{"formula": "orthorhombic Y2PdGe", "sg": "Amm2", "xc": "GGA-PBEsol", "lowest q = 0 optical phonon frequency ν_opt (minus sign if imaginary) [cm^-1]": 92.32, "λe-ph": 0.278, "electron mean free path λ (300 K) [nm]": 5.617}
{"formula": "cubic PtCoSi", "sg": "F-43m", "xc": "r²SCAN", "cell volume per atom [Å³/atom]": 13.6}
{"formula": "tetragonal Cs2Na2SeTe", "sg": "P4mm", "xc": "PET-MAD-S 1.6 (machine-learned potential)", "cell volume per atom [Å³/atom]": 36.7}
{"formula": "monoclinic Ca4SeS5", "sg": "Cm", "xc": "PET-OMAD-S (machine-learned potential)", "bulk modulus K [GPa]": 49}
{"formula": "cubic Ca2ScTaO6", "sg": "Fm-3m", "xc": "TASK", "remark": "doubtful", "harmonic mean of the directional hole effective masses [mₑ]": 1.320}
{"formula": "cubic ScNi4Au", "sg": "F-43m", "xc": "r²SCAN", "enthalpy of formation [eV atom⁻¹]": -0.38}
{"formula": "monoclinic SnSb2O6", "sg": "C2/c", "xc": "MACE-MPA-0 (machine-learned potential)", "cell volume per atom [Å³/atom]": 13.6}
{"formula": "ilmenite CdSnO3", "sg": "R-3", "case": "-1.2% biaxial strain in the (10-10) plane", "xc": "PET-MAD-S 1.6 (machine-learned potential)", "cell volume per atom [Å³/atom]": 12.8}
{"formula": "MgIn2GeN4", "sg": "Pm", "xc": "SevenNet-0 (machine-learned potential)", "cell volume per atom [Å³/atom]": 14.2}
{"formula": "tetragonal Sr2InO3H", "sg": "I4mm", "xc": "MACE-MPA-0 (machine-learned potential)", "lowest q = 0 optical phonon frequency ν_opt (minus sign if imaginary) [cm^-1]": -61.64}
{"formula": "ZrTa3Ge4Te4", "sg": "I4mm", "xc": "HSE06+D3(BJ)", "average DOS within approximately ±0.4 eV of the Fermi level [states/eV per atom]": 0.340}
{"formula": "rhombohedral BaPdAgCd", "sg": "R3m", "xc": "r²SCAN", "ρ_calc [g/cm³]": 7.148, "mean distance to the closest neighbouring atom [Å]": 2.888, "unit cell dimension a [Å]": 4.754, "c-axis lattice parameter [Å]": 16.52, "average nearest-neighbor distance at the 6-coordinate Cd site [Å]": 2.792}
{"formula": "tetragonal Al4AsS3", "sg": "I4/mmm", "xc": "SevenNet-0 (machine-learned potential)", "lowest q = 0 optical phonon frequency ν_opt (minus sign if imaginary) [cm^-1]": -161.9}
{"formula": "trigonal NbWSSe3", "sg": "P3m1", "xc": "HSE06+D3(BJ)", "remark": "without LO-TO splitting", "highest-frequency Γ mode without LO–TO splitting [cm^-1]": 427}
{"formula": "ScCu2Ga3", "sg": "P6/mmm", "xc": "RPA@r2SCAN", "enthalpy of formation [eV atom⁻¹]": -0.28}
{"formula": "monoclinic CoCuAl5", "sg": "Cm", "xc": "HISS+SOC", "calculated E_gap [eV]": 0.00}
{"formula": "LaYO3", "sg": "P3m1", "case": "-0.75% biaxial strain in the (0001) plane", "xc": "r²SCAN", "lowest q = 0 optical phonon frequency ν_opt (minus sign if imaginary) [cm^-1]": 119.2, "lattice thermal conductivity at 300 K, averaged over x, y and z [W/mK]": 4.970, "basal-plane (⊥ c) lattice thermal conductivity at T = 300 K [W/mK]": 4.953, "c-axis lattice thermal conductivity at 300 K [W/mK]": 5.003, "isotopically pure lattice thermal conductivity κ_pure at 300 K, averaged over x, y and z [W/mK]": 4.971}
{"formula": "tetragonal SnAgIn", "sg": "P4/nmm", "xc": "r²SCAN", "cell volume per atom [Å³/atom]": 23.1}
{"formula": "cubic NaRa2O6Br", "sg": "Fm-3m", "case": "-1% (001) biaxial strain", "xc": "LAK", "cell volume per atom [Å³/atom]": 14.7}
{"formula": "tetragonal SnSi3", "sg": "P-4m2", "xc": "PET-OMAD-S (machine-learned potential)", "cell volume per atom [Å³/atom]": 23.2}
{"formula": "monoclinic CsK2RbAu2P2", "sg": "Pm", "case": "+2% (001) biaxial strain", "xc": "r²SCAN", "calculated E_gap [eV]": 1.22}
{"formula": "GaNbO4", "sg": "C2/m", "xc": "SevenNet-l3i5 (machine-learned potential)", "enthalpy of formation [eV atom⁻¹]": -2.26}
{"formula": "monoclinic Cs3RbAu2AsP", "sg": "Pm", "xc": "GGA-PBEsol", "calculated direct band gap [eV]": 0.805}
{"formula": "BaScCuS3", "sg": "Cmcm", "xc": "B3PW91", "calculated E_gap [eV]": 2.17, "expt.": "band gap = 2.06 eV (powder, diffuse reflection spectroscopy)"}
{"formula": "tetragonal LaTi2Si2N", "sg": "I4/mmm", "xc": "DFT-LDA", "cell volume per atom [Å³/atom]": 16.6}
{"formula": "tetragonal ScAu2Sn", "sg": "I4/mmm", "xc": "rev-vdW-DF2", "lowest q = 0 optical phonon frequency ν_opt (minus sign if imaginary) [cm^-1]": 77.56}
{"formula": "monoclinic Hf2Zr2Co4ZnCd", "sg": "C2", "xc": "r²SCAN", "average distance between Zn and its 4 nearest neighbours [Å]": 2.486, "average distance between Cd and its 4 nearest neighbours [Å]": 2.633}
{"formula": "trigonal TaPt2S3Se3", "sg": "P3m1", "case": "under uniaxial strain of -0.8% in the [1-100] direction", "xc": "DFT-LDA", "calculated E_gap [eV]": 0.00}
{"formula": "tetragonal CaGeTe2", "sg": "P4/mmm", "xc": "vdW-DF3-opt2", "cell volume per atom [Å³/atom]": 29.2}
{"formula": "rhombohedral Ta2TiNb3", "sg": "R-3m", "xc": "PET-OMat-S (machine-learned potential)", "elastic stiffness constant C44 [GPa]": 34.96, "VRH Poisson's ratio": 0.381, "vL (polycrystal) [km s⁻¹]": 4.660, "transverse elastic wave velocity in the polycrystal [km s⁻¹]": 2.041, "Debye temperature derived from elastic moduli [K]": 259.9}
{"formula": "rhombohedral Cu3VS3Se", "sg": "R3m", "case": "under uniaxial strain of +1.5% in the [11-20] direction", "xc": "r²SCAN", "cell volume per atom [Å³/atom]": 20.1}
{"formula": "Cs2ThI2Br4", "sg": "C2/m", "xc": "r²SCAN", "cell volume per atom [Å³/atom]": 43.2}